Calculated properties

Compound  Symmetry  System  experiment  Theory  Remark  Result
perovskite lanthanum lutetium oxide  -  (100) surface plane  -  band alignment (HSE06, as a correction to r²SCAN)  -  barrier for electrons from GaN by HSE06 3.07 eV; barrier for holes from GaN by HSE06 0.09 eV; limiting barrier from GaN by HSE06 at the most stable face 0.09 eV
Li5ICl4  R-3m  -  -  EOM-CCSD  -  mean energy of the F centre's absorption band by EOM-CCSD 3.38 eV; photon energy of the lowest part of the F centre's band by EOM-CCSD 2.33 eV; splitting of the F centre's band by EOM-CCSD 1.57 eV
V₂Mn₃Ga  #65  -  -  r²SCAN  -  density 6.80 g/cm³; energy above competing phases 3 meV/atom; cohesive energy 3.93 eV/atom; states at Fermi level 0.40 per eV per atom
NaSbSe₂  #166  -  -  r²SCAN  -  electronic permittivity by r2SCAN 10.73
ordered Zr₀.₅Ti₀.₅Se₂  #10  -  volume = 23.13 Å³/atom (diffraction)  optB86b-vdW  -  volume 23 Å³/atom
TbBiSe3  R3m  -  -  HSE06  4f levels left out  computed least direct gap 1.58 eV
Zn₂SiTe₄  #82  -  -  r²SCAN+rVV10  -  shear modulus 24 GPa; Young's modulus 60 GPa
cesium magnesium trichloride (CsMgCl₃)  #194  -  band gap = 8.5 eV  HSE06  -  computed band gap 6.8 eV
ordered Ni₃Ge₀.₅Si₀.₅  #123  (112) surface plane, NM calculation  -  r²SCAN  -  work function 5.0 eV
BaIn₂P₂  #11  -  -  r²SCAN  -  bulk modulus 44 GPa
Lu₄N₂S₃  #12  -  -  r²SCAN  -  bulk modulus 91 GPa
Be₁₆PbSi₁₅As₁₆P₁₆  #1  -  -  r²SCANh  -  computed band gap with spin-orbit coupling 1.67 eV; density 3.57 g/cm³; energy above competing phases 21 meV/atom
SbAs₃Te₆  #8  -  -  PBEsol  -  bulk modulus 29 GPa
In₅As₃Se₃  #157  (101̄0) surface plane  -  r²SCAN  -  ionization energy 5.6 eV
BeZnSi₂P₄  #82  (110) surface plane  -  r²SCAN  -  surface energy 1.1 J/m2
RuPdAl₂  #123  (110) surface plane  -  r²SCAN  -  surface energy 2.0 J/m2